compound; symmetry; system; functional; remark; result; experiment
CeSn3; Pm-3m, no. 221; -; r2SCAN meta-GGA; -; formation enthalpy -0.54 eV/atom; formation enthalpy = -234 kJ/mol (give or take 0.021, by direct calorimetry)
Na2NiP; P4/nmm; -; r2SCAN meta-GGA; -; "crystal density 2.62 g cm⁻³; formation energy with respect to competing phases 88 meV atom⁻¹; cohesive energy 2.92 eV/atom; electronic density of states at the Fermi level N(EF) 0.54 per eV per atom"; -
LuYBr3; C2/m; -; r2SCAN+rVV10; -; mean atomic volume 29.0 Å³/atom; -
Ir2InBi2; P63/mmc, no. 194; -; r2SCAN meta-GGA; -; mean atomic volume 22.8 Å³/atom; -
TaNbS4; P-6m2; -; r2SCAN+rVV10; -; magnetization M 0.00 μ_B/atom; -
Ac2Cu2O5; Cmcm, no. 63; -; r2SCAN meta-GGA; -; magnetization M 0.00 μ_B/atom; -
ThTiO4; I41/amd, no. 141; -; r2SCAN meta-GGA; -; "modulus of volume elasticity 165 GPa; shear modulus G 52 GPa; Young's modulus (Y) 141 GPa"; -
C3HS5Cl; P1, no. 1; -; HSE06 hybrid DFT; -; computed band-gap energy 1.86 eV; -
MnInBi2; I-42d, no. 122; -; r2SCAN meta-GGA; -; computed band-gap energy 0.00 eV; -
TiMo8Pt; P4mm, no. 99; -; DFT (PBE); -; "shear modulus G 102 GPa; Young's modulus (Y) 267 GPa"; -
NaYF4; I41/amd, no. 141; -; r2SCAN meta-GGA; -; B0 65 GPa; -
Be4OF6; Pmn21, no. 31; -; r2SCAN+rVV10; -; magnetization M 0.00 μ_B/atom; -
SnGeTe2; R3m, no. 160; -; r2SCAN+rVV10; -; computed band-gap energy 0.42 eV; -
KLi4Br5; I-4, no. 82; -; r2SCAN meta-GGA; -; mean atomic volume 28.4 Å³/atom; -
KGd2N2; I4/mmm; -; r2SCAN meta-GGA; the magnetic order is undecided; magnetization M 0.00 μ_B/atom; -
Sr2CrRuO6; P63mc, no. 186; transition: Curie; r2SCAN linear response; -; "θCW (linear response) -1158 K; energy width of the spin-wave dispersion from a linear-response (LR) calculation 250 meV"; -
LuMg3; P3m1, no. 156; -; r2SCAN meta-GGA; -; magnetization M 0.00 μ_B/atom; -
MnRhIr; P4/mmm, no. 123; -; r2SCAN meta-GGA; -; mean atomic volume 13.7 Å³/atom; -
BaZn2Al2; I4/mmm, no. 139; -; r2SCAN meta-GGA; -; formation enthalpy -0.28 eV/atom; -
GdPd2Si2; I4/mmm; -; DFT (PBE); -; "highest magnetic moment on any atom 7.00 μB; magnetization 0.00 T; magnitude of the spin polarization at the Fermi level 0.0 %; energy change from FM to the most stable non-FM ordering -6 meV per magnetic atom"; -
MgSeO3; Pnma; -; r2SCAN meta-GGA; -; formation enthalpy -1.75 eV/atom; MgSeO3 (phase not stated): formation enthalpy = -899.75 kJ/mol (298 K)
MgCdTe2; R3m, no. 160; -; r2SCAN+rVV10; -; magnetization M 0.00 μ_B/atom; -
BiVO4; Cm, no. 8; -; DFT (PBE); -; magnetization M 0.00 μ_B/atom; -
RbCrBr3; Pm-3m; -; DFT (PBE); -; computed band-gap energy 0.00 eV; -